First-principles data

With TM, we obtain for iron hemiboride (space group I4/mcm) (+1.2% biaxial strain in the (001) plane) a net spin moment of 1.29 Bohr magnetons per atom. In the lab, unstrained Fe2B (CuAl2 type, I4/mcm) shows a saturation moment per atom of 1.27 μB.
Calculations on VIr4Pd3 (space group I4/mmm) with GGA-PBEsol (remark: without LO-TO splitting) yield a top zone-centre optical mode of 251 cm⁻¹.
With HSE, we obtain for Ag2CO3 (space group P21/m) a computed energy band gap of 1.90 eV. Experiment gives it a band gap of 2.5 eV (monoclinic).
Calculations on C4H10F4GeS2 (space group P21/c) with GW (G0W0 from r²SCAN) yield a computed energy band gap of 7.82 eV.
Calculations on MgZnNa4Si2Se8 (space group Amm2) (at 3 GPa) with r²SCAN (remark: doubtful) yield an orientationally averaged effective hole mass (harmonic average) of 0.979 m_0.
With r²SCAN, we obtain for NbCoGe (space group Pnma) (+0.75% uniaxial strain along [001]) a maximum distance from Co to its first-shell neighbors of 2.986 Å and a mean transverse normal strain of -0.234 %.
With HSE, we obtain for PtRhNiAl3 (space group P4mm) a DOS near E_F (about ±0.4 eV) of 0.268 states/eV per atom.
With rVV10, we obtain for monoclinic benzene (C6H6) (-1.5% biaxial strain in the (001) plane) a strain energy per atom of 0.184 meV/atom and a mean in-plane stress σ_∥ (positive = tensile) of -0.212 GPa.
With TASK, we obtain for methane (space group I-43m) (at 0.5 GPa) (remark: doubtful) an orientationally averaged effective hole mass (harmonic average) of 2.067 m_0.
With r²SCAN, we obtain for Zr4TaN4 (space group I4/m) (+2% biaxial strain in the (001) plane) a DOS near E_F (about ±0.2 eV) of 0.322 states/eV per atom, a strain energy per atom of 17.61 meV/atom and a mean in-plane stress σ_∥ (positive = tensile) of 10.47 GPa.
With GGA-PBEsol, we obtain for Ti10FeCo (space group I4/mmm) a formation energy of -0.11 eV per atom.
With DFT-LDA, we obtain for alpha-lithium iodate (-1% uniaxial strain along [0001]) a cell volume per atom of 12.0 Å³ per atom. Experiment gives unstrained LiIO3 (P63) a volume of 13.44 Å³/atom (diffraction).
With DFT-LDA, we obtain for CoNiCu3 (space group Imm2) (at 20 GPa) a net spin moment of 0.32 Bohr magnetons per atom.
With GGA-PBEsol, we obtain for BaMg2LaFe (space group P4/mmm) a single-crystal elastic constant C33 of 123.0 GPa, a single-crystal elastic constant C44 of 24.00 GPa, a Poisson's ratio (Voigt–Reuss–Hill average) of 0.250, a polycrystalline P-wave velocity of 3.843 km s⁻¹, a polycrystalline transverse sound velocity of 2.220 km s⁻¹ and a Debye temperature Θ_D from the average sound velocity of 243.7 K.
With r²SCAN, we obtain for Pd2CoNiGe2 (space group P-4m2) a lattice parameter a of 3.599 Å, a lattice constant c of 6.233 Å, a calculated density of 9.786 g cm⁻³ and a ⟨d_NN⟩ of 2.380 Å.
With HSE, we obtain for BaLuP2O8 (space group P-3m1) (at 2 GPa) a DOS near E_F (about ±0.4 eV) of 0.635 states/eV per atom.